First-principles data

At the DFT-HSE06 level, Al2Se3 in Pna21 shows a calculated electronic band gap of 1.87 eV. Experiment gives Al2Se3 (wurtzite, P63mc) a band gap of 3.1 eV (298 K).
According to DFT-HSE06, NiAs-type ScTe in P63/mmc (+2.25% shear strain between [1-100] and [11-20]) has a calculated electronic band gap of 0.00 eV.
At the DFT-PBEsol level, V2B in I4/mcm (P = 5 GPa) shows a calculated electronic band gap of 0.00 eV.
At the DFT-HSE06 level, NpSn3 in Pm-3m (+3% biaxial strain in the (001) plane) shows a calculated electronic band gap of 0.00 eV. As measured, unstrained NpSn3 (Pm-3m) has a band gap of 0 eV (a metal, no gap).
At the HSE06@PBE level, zinc metasilicate in R32 ((0001) in-plane biaxial strain of -0.5%) shows a calculated electronic band gap of 5.35 eV.
According to DFT-HSE06, Al2TiO5 in Pnnm has a calculated electronic band gap of 5.64 eV.
At the DFT-r2SCAN level, NbMoIr2Co4 in Cmmm shows a calculated electronic band gap of 0.00 eV.
At the DFT-PBEsol level, Ti3Rh5Al4 in Pmm2 (using the Ti3Co5Al4 cell parameters) shows a calculated electronic band gap of 0.00 eV.
At the DFT-HSE06 level, BaSrCa2Zn4Ge4 in C2/m shows a calculated electronic band gap of 0.00 eV.
At the HSE12s level, ZrTi2MoZn2 in Cmmm shows a calculated electronic band gap of 0.00 eV.
According to DFT-r2SCAN, CdCu7S5Se3 in P3m1 has a calculated electronic band gap of 0.00 eV.
At the HISS level, Ti8AgPdZn2 in I4/mmm (+1% [001] uniaxial strain) shows a calculated electronic band gap of 0.00 eV.
At the BEEF-vdW level, TaRh2Al in P4/mmm (ε = -3% along [110], all other strain components zero) shows a calculated electronic band gap of 0.00 eV.
At the r2SCAN+rVV10 level, Ca4Ni4Al in C2/m ((010) in-plane biaxial strain of -0.75%) shows a calculated electronic band gap of 0.00 eV.
At the DFT-HSE06 level, YAgSeTe in R-3m shows a calculated electronic band gap of 2.27 eV.
At the optB86b-vdW level, BaO4 in C2/c shows a calculated electronic band gap of 0.00 eV.
At the DFT-HSE06 level, Ti2Co5NiAl4 in I4/mmm (+1.5% [001] uniaxial strain) shows a calculated electronic band gap of 0.00 eV.
According to B1WC, K2PbCd2Te4 in C2/m has a calculated electronic band gap of 1.83 eV.
At the TASK level, Al4Te3S3 in Cm shows a calculated electronic band gap of 3.63 eV.
At the DFT-HSE06 level, TiMoWO9 in P4mm shows a calculated electronic band gap of 0.00 eV.
At the TPSS level, TiRu3 in Imm2 (using the CrRu3 cell parameters) shows a calculated electronic band gap of 0.00 eV.
At the DFT-HSE06 level, Fe3Ir2Pt4Ni3 in P2/m shows a calculated electronic band gap of 0.00 eV.
According to DFT-HSE06, Mg2Hg3Zn2Te7 in R3m has a calculated electronic band gap of 0.93 eV.
At the DFT-HSE06 level, TiRuPtAl in I-4m2 shows a calculated electronic band gap of 0.00 eV.
According to HSE06+D3(BJ), C4H5NO4Se in P-1 (+1.6% [010] uniaxial strain) has a calculated electronic band gap of 4.74 eV.
According to PBE0, Pb2CdHgSe4 in P3m1 has a calculated electronic band gap of 1.75 eV.
At the r2SCANh level, HgZnSeTe in Cc shows a calculated electronic band gap of 0.91 eV.
According to DFT-PBEsol, Re4Fe2PtPd3 in P4mm has a calculated electronic band gap of 0.00 eV.
According to DFT-HSE06, MnCo2InN in P4/mmm (-1.6% [001] uniaxial strain) has a calculated electronic band gap of 0.00 eV.
According to HISS, silver gallium sulfide in R-3m (+2.25% shear deformation between [11-20] and [1-100]) has a calculated electronic band gap of 2.02 eV. In experiments on unstrained AgGaS2 (phase not stated), the band gap is 2.7 eV (direct).
According to DFT-r2SCAN, BaAu2P4 in Fddd has a calculated electronic band gap of 0.46 eV.
At the HSE06+D3 level, C2N2Te2 in P212121 (P = 1 GPa) shows a calculated electronic band gap of 2.95 eV.